With GGA-PBEsol, we obtain for InGaAl4N6 (space group Cm) (-0.75% uniaxial strain along [010]) a d<sub>max</sub> from N to its first coordination shell of 2.111 Å and a ⟨ε<sub>⊥</sub>⟩ of 0.192 %. Calculations on a 2D form of P with GGA-PBEsol yield an ionisation energy of 4.93 eV. With LDA (VWN), we obtain for Mn2Co3Au3 (space group P-4m2) a magnetization M of 1.46 μ_B/atom. With HSE, we obtain for SnGaBaH (space group P3m1) a calculated E<sub>g</sub> (direct) of 0.691 eV. Calculations on NiNaSe<sub>2</sub> (space group C2/c) (-1% biaxial strain in the (001) plane) with GGA-PBEsol yield a d<sub>max</sub> from Ni to its first coordination shell of 2.316 Å and a strain perpendicular to the (001) plane of 0.995 %. With HSE, we obtain for ZrHfSrBaO<sub>6</sub> (space group P4/nmm) a calculated band gap E<sub>g</sub> of 4.95 eV. With GGA-PBEsol, we obtain for Ca2PbSnO6 (space group I4/m) a calculated band gap E<sub>g</sub> of 0.88 eV. Calculations on ordered Ge<sub>0.25</sub>Si<sub>0.75</sub>O<sub>2</sub> (space group P3m1) with GGA-PBEsol yield an average volume per atom of 18.0 Å³ per atom. Calculations on CdI<sub>2</sub> (space group P4<sub>2</sub>/nmc) with PBEsol+D3(BJ) yield a directionally averaged hole effective mass (harmonic mean) of 0.524 m0. With DFT-LDA, we obtain for TlInI2 (space group P4/mmm) an effective mass of electrons of 0.26 m0. With LAK, we obtain for Mg<sub>3</sub>Cd<sub>5</sub>S<sub>7</sub>Se (space group R3m) a directionally averaged hole effective mass (harmonic mean) of 0.629 m0. Calculations on double perovskite NiMnY<sub>2</sub>O<sub>6</sub> with PBE+U yield a magnetization M of 0.50 μ_B/atom. Measurements on it find a saturation moment per atom of 0.497 μB (polycrystal, 5 K, magnetization up to 5 T). Calculations on Al<sub>3</sub>InB<sub>4</sub>N<sub>8</sub> (space group Pmm2) with r2SCAN+D3(BJ) yield a calculated band gap E<sub>g</sub> of 0.79 eV. With PBEsol+U, we obtain for TiMnPr<sub>2</sub>O<sub>6</sub> (space group Fm-3m) (remark: not the ground state) a density of states at the Fermi level of 1.389 states/eV per atom, a spin polarization near E<sub>F</sub> of 100 % and a max. atomic spin moment m<sub>s</sub> of 3.724 μB. With RPBE, we obtain for LiHgC12 (space group P6/mmm) (remark: doubtful: it relaxed to a cell whose proportions differ from the given one's by over 8%) a heat of formation of -0.17 eV/atom. With GGA-PBE, we obtain for Ni<sub>3</sub>P (space group I-4) an average volume per atom of 11.0 Å³ per atom. Experiment gives it a volume of 10.98 Å³/atom (diffraction). With GGA-PBEsol, we obtain for ordered TiSi<sub>0.25</sub>Ge<sub>0.75</sub> (space group Cm) an average volume per atom of 16.7 Å³ per atom. With PBE+D3, we obtain for CuAl (space group P4/mmm) a density of electronic states g(E) within roughly 0.2 eV on either side of the Fermi level of 0.323 states/eV per atom and a mean Fermi speed of 8.846 10⁵ m/s. Calculations on Ba<sub>2</sub>Si (space group Fm-3m) (-1.5% biaxial strain in the (001) plane) with rSCAN (remark: doubtful: the gap is so narrow that the bands may be crossed or inverted) yield a calculated E<sub>g</sub> (direct) of 0.031 eV. With MACE-MPA-0 (machine-learned potential), we obtain for high quartz (SiO<sub>2</sub>) a relative energy vs. the P213 polymorph of 8.90 meV/atom. Calculations on ZnCdMgO<sub>3</sub> (space group P3m1) (+1.5% uniaxial strain along [1-100], other dimensions held) with PBE0 yield a calculated band gap E<sub>g</sub> of 3.15 eV. Calculations on B2 RbCl (+2.4% uniaxial strain along [110]) with GGA-PBEsol yield an energy relative to the unstrained structure of 1.143 meV/atom and a σ<sub>uniaxial</sub> (tensile > 0) of 0.560 GPa. Calculations on Al2Ga2P3As (space group Pm) (+1.6% uniaxial strain along [100]) with GFN1-xTB (tight binding) yield an energy relative to the unstrained structure of 2.204 meV/atom and a σ<sub>uniaxial</sub> (tensile > 0) of 1.973 GPa. Calculations on ordered Si<sub>0.5</sub>Ge<sub>0.125</sub>Sn<sub>0.375</sub> (space group Cm) with GGA-PBEsol yield a density of electronic states g(E) within roughly 0.2 eV on either side of the Fermi level of 0.038 states/eV per atom. Calculations on MnSc<sub>2</sub>Ba<sub>2</sub>O<sub>6</sub> (space group I4/mmm) with GGA-PBEsol yield a max. atomic spin moment m<sub>s</sub> of 3.261 μB. With GGA-PBEsol, we obtain for Co<sub>3</sub>RuGeSi<sub>3</sub> (space group R3) a heat of formation of -0.55 eV/atom. Calculations on w-BN (space group P6<sub>3</sub>mc) (+1.5% biaxial strain in the (0001) plane, other dimensions held) with non-SCC DFTB (tight binding) yield an effective mass of electrons of 0.72 m0. With GGA-PBEsol, we obtain for In<sub>4</sub>ZnCdO<sub>8</sub> (space group F-43m) a cell parameter a of 9.050 Å, a ρ<sub>calc</sub> of 6.856 g/cc and an average nearest-neighbor distance of 2.122 Å. Calculations on Ta<sub>2</sub>LiNaO<sub>6</sub> (space group R3) (-3% biaxial strain in the (10-10) plane, other dimensions held) with GGA-PBE yield a directionally averaged hole effective mass (harmonic mean) of 2.518 m0, an energy relative to the unstrained structure of 21.35 meV/atom and a mean in-plane stress (negative in compression) of -10.19 GPa. Calculations on B<sub>3</sub>P<sub>2</sub>As (space group Cm) with r2SCAN+D3(BJ) yield a calculated band gap E<sub>g</sub> of 1.24 eV. With HSE06@PBE, we obtain for NaRbH<sub>2</sub>O<sub>2</sub> (space group Pm) (-3% uniaxial strain along [001], other dimensions held) a calculated E<sub>g</sub> (direct) of 4.379 eV. Calculations on Hf2NbTiSi4 (space group Pm) with SevenNet-0 (machine-learned potential) yield an average volume per atom of 16.3 Å³ per atom.